formula & symmetry & theory & result & measured \\
\hline
ordered Mg$_{0.5}$Cd$_{0.5}$O & No. 156 & DFT-PBEsol & mass per unit volume 4.993 g/cc; nearest-neighbor distance averaged over all atoms 2.026 Å; average distance d$_{avg}$ from Cd to the 4 nearest atoms 2.173 Å; average distance d$_{avg}$ from Mg to the 4 nearest atoms 2.015 Å & - \\
In$_2$AlGa$_3$N$_6$ & No. 8 & DFT-PBE & mass per unit volume 5.908 g/cc; nearest-neighbor distance averaged over all atoms 1.982 Å; length of lattice vector a 12.27 Å; lattice parameter b 3.308 Å; lattice parameter c 7.885 Å; β (conventional cell) 105.0 ° & - \\
GaBAl6N8 & Cm & DFT-PBE & mass per unit volume 3.622 g/cc; nearest-neighbor distance averaged over all atoms 1.821 Å; length of lattice vector a 11.21 Å; lattice parameter b 3.077 Å; lattice parameter c 10.67 Å; β (conventional cell) 117.9 ° & - \\
K3B2Nb3O12 & P-62m & DFT-r2SCAN & mass per unit volume 3.847 g/cc; nearest-neighbor distance averaged over all atoms 1.843 Å; length of lattice vector a 8.828 Å; lattice parameter c 3.898 Å; average distance d$_{avg}$ from Nb to the 6 nearest atoms 1.978 Å & a = 8.779, c = 3.983 Å (diffraction) \\